Simulation summary

formula  symmetry  system  method  remark  result  expt.
EuGaO3  C2/m  +0.8% uniaxial strain along [100]  DFT-HSE06  -  max. atomic spin moment m$_s$ 5.900 μ_B  -
ordered Ta$_{0.5}$Nb$_{0.5}$N  P-6  -  PET-OMat-S (machine-learned potential)  -  average volume per atom 11.7 Å³ per atom  -
cubic cesium lead chloride  Pm-3m  -  RPBE  -  average volume per atom 40.1 Å³ per atom  volume = 35.22 Å³/atom (diffraction)
ordered Cs$_{0.5}$Li$_{0.5}$PbCl$_3$  P4/mmm  -  DFT (LDA)  -  conduction-band effective mass 0.24 m₀  -
AuCdSn$_2$  P-6m2  P-6m2 order with 25% unlike pairs  PET-OMAD-S (machine-learned potential)  -  energy measured from that of the P-6m2 ordering with an unlike-pair fraction of 50% 12.30 meV/atom  -
Li$_2$HgPb  P6$_3$/mmc  on the lattice of Li2MgPb  WC  doubtful  density of electronic states g(E) within roughly 0.2 eV on either side of the Fermi level 0.104 states/eV per atom  -
magnesium oxide  Fm-3m  +1.5% biaxial strain in the (111) plane  DFT-PBEsol  -  average volume per atom 9.6 Å³ per atom  unstrained MgO (Fm-3m): volume = 9.33 Å³/atom (298 K, diffraction)
Zr$_2$PtNi  Amm2  +1.5% biaxial strain in the (001) plane, other dimensions held  DFT-PBEsol  -  calculated electronic band gap 0.00 eV  -
Sn$_5$C$_3$Ge$_2$  P3m1  -  DFT-PBEsol  -  ρ$_{calc}$ 6.370 g/cm^3; nearest-neighbor distance averaged over all atoms 2.356 Å; lattice parameter a 3.545 Å; lattice constant c 18.55 Å; average first-shell bond length around the Sn site 2.371 Å  -
V$_7$NiO$_{12}$F$_4$  Cm  -  PBE+U  -  average volume per atom 10.9 Å³ per atom  -
Au$_4$NCl  I-4m2  -  DFT-PBEsol  -  calculated electronic band gap 0.00 eV  -
wurtzite indium arsenide  -  -  PET-OMat-S+D3(BJ) (machine-learned potential)  -  frequency of the lowest Γ-point optical mode (negative values denote imaginary frequencies) 37.37 cm-1  -